Computed values

Task: estimate the PBE result for YScIn2N4 (Pmm2).
Answer: mean electron mass 0.20 m_e

Q: What does HSE06@PBE give for a 2D sheet of MoSeTe (P63mc, hexagonal) (3 layers) (remark: doubtful: the step to a band edge, which was taken from another method's bands, may not hold here)?
A: The calculated smallest direct gap is 0.790 eV.

Task: estimate the SevenNet-l3i5+D3(BJ) (machine-learned potential) result for ZnSiN2 (R3m, rhombohedral).
Answer: energy of formation -0.62 eV/atom

As measured, InAs (F-43m) has a volume of 27.79 Å³/atom (diffraction).
Q: What does PET-OMAD-S+D3(BJ) (machine-learned potential) give for wurtzite InAs (P63mc, hexagonal)?
A: The volume is 27.4 Å³/atom.

Q: What does PBE+D3(BJ) give for selenium-site bromine (site 3 of 3) in NbWSe3Te (P3m1, trigonal) (1 in 12) (remark: doubtful: the average over energy may be far from the value at the Fermi level itself, and can even change the other way)?
A: The density of states within about 0.4 eV of the Fermi level is 0.538 states/eV per atom.

Q: What does LDA give for Si2CGe (I-42d, tetragonal) (remark: doubtful: it includes the strain energy of another functional's geometry)?
A: The energy of formation is 0.10 eV/atom.

Task: estimate the PBEsol result for carbon-site sulfur in ScTaC2 (R-3m, rhombohedral) (1 in 14).
Answer: lattice constant a 3.202 Å, lattice constant c 15.92 Å, mean distance from the doped site to its 6 nearest neighbours 2.424 Å and change in volume per atom 3.054 %

Q: What does PBE give for a neutral Hf vacancy (6-fold site) in Hf3N4 (Fd-3m) (28-atom cell)?
A: The net spin moment of the cell is 2.043 μB and the largest spin moment on one atom is 0.358 μB.

Q: What does WC give for Zn4Se2STe (Pmm2) (remark: doubtful)?
A: The hole mass (harmonic mean over directions) is 0.443 m_e.

Experiment gives LaSb (Fm-3m) a = 6.47 Å (rock-salt).
Task: estimate the r²SCAN result for rock-salt LaSb (Fm-3m, cubic).
Answer: lattice constant a 6.563 Å

Task: estimate the PBEsol result for the (100) surface of NbTi (Cmmm) (9.7 Å film).
Answer: surface energy 2.16 J/m2

Q: What does HSE06@PBE give for the neutral tellurium vacancy (site 3 of 5) in MgZn4Te5 (Cm, monoclinic) (30-atom cell)?
A: The calculated widest gap near the Fermi level is 1.772 eV and the calculated gap between filled and empty levels is 1.772 eV.

Q: What does PET-OMat-S (machine-learned potential) give for ZrSiC2 (R3m)?
A: The energy of formation is 0.03 eV/atom.

Q: What does PBE give for ZrTiO4 (I-4m2, tetragonal)?
A: The lattice constant a is 3.915 Å and the lattice constant c is 10.23 Å.

Q: What does PBE+D3(BJ) give for a 2D sheet of 3R-MoSe2 (3 layers) (remark: doubtful)?
A: The electron affinity is 3.94 eV.

Q: What does PBEsol give for Co substituting for Fe (next to 1 Fe and 7 Mn) in Mn3Fe4 (R-3m) (25% Co)?
A: The lattice constant a is 3.933 Å, the lattice constant c is 16.82 Å, the mean distance from the doped site to its 8 nearest neighbours is 2.412 Å and the change in volume per atom is 0.513 %.